Calculated properties

Calculations on Bi2Zn4IBr [I-4] with PBEsol (remark: without LO-TO splitting) yield a maximum zone-center phonon frequency (no LO-TO splitting) of 204 1/cm.
Calculations on Bi2OS2 [Cmc21] with PBEsol yield a min. optical phonon freq. at Γ (imag. as negative) of 43.77 1/cm, a κl,avg (300 K) of 1.378 W/(m K) and a direction-averaged lattice contribution to the thermal conductivity at 300 K with every element isotopically pure of 1.379 W/(m K).
Calculations on Ca4Au4AsP3 [Fmm2] with PET-OMAD-S (machine-learned potential) yield an arithmetic mean of the Voigt and Reuss shear moduli of 35.18 GPa, a Young's modulus (Voigt–Reuss–Hill average) of 90.75 GPa, a maximum phonon frequency at Γ (simulation cell) of 332.7 1/cm, an energy of mixing ΔE_mix (reference states: CaAuAs and CaAuP, both in space group P-6m2) of 0.353 meV/atom, a Voigt-Reuss-Hill Poisson ratio ν_VRH of 0.290 and a polycrystalline longitudinal sound velocity of 4.009 km/s.
With r2SCAN+D3(BJ), we obtain for Ag4SiGeSe6 [Cm] a computed energy band gap of 0.0 eV.
Calculations on In2NAs [P3m1] with PBEsol yield a volume per atom of 21 A^3/atom.
Calculations on CaInN [P4/nmm] with PET-OMAD-S (machine-learned potential) yield a compression modulus of 76 GPa.
Calculations on LiBaGaBi2 [I-4m2] with PBEsol+D3(BJ) yield a mean density of states in a window of roughly ±0.2 eV centred on EF of 0.138 states/eV per atom.
With HSE06, we obtain for AlNaPH [P63mc] (at p = 2.5 GPa) a computed direct gap Eg,dir of 3.864 eV.
Calculations on Zr2IrCo3 [R-3m] with r2SCAN+rVV10 yield a formation energy of -0.4 eV per atom.
With DD-r2SCANH, we obtain for TlBiS2 [R3m] a computed energy band gap of 1.2 eV. As measured, TlBiS2 (R-3m) has a band gap of 0.4 eV.
Calculations on CdCu2SiS4 [I-42m] with r2SCAN yield a unit cell dimension a of 5.460 Å, a length of lattice vector c of 10.24 Å, a density of 4.305 g cm⁻³ and a mean nearest-neighbor separation of 2.235 Å. When CdCu2SiS4 (orthorhombic, Pmn21) is measured, the density is 4.27 g/cm³ (X-ray density).
Calculations on Ga2PtRuTi2 [P-6m2] with SevenNet-l3i5 (machine-learned potential) yield a formation energy of -0.7 eV per atom.
Calculations on SnPtTi6 [Pm-3] with HSE06 (remark: doubtful: it includes the strain energy of another functional's geometry) yield a formation energy of -0.5 eV per atom.
Calculations on MoAl5 [R-3c] with EAM (force field) yield a volume per atom of 17 A^3/atom. In experiments on MoAl5 (R-3c), the volume is 15.47 Å³/atom (diffraction).
With LDA, we obtain for InGaPSb [Pmm2] a volume per atom of 26 A^3/atom.
Calculations on ScPt2Ag [P4/mmm] with PET-OMAD-S (machine-learned potential) yield a formation energy of -0.7 eV per atom.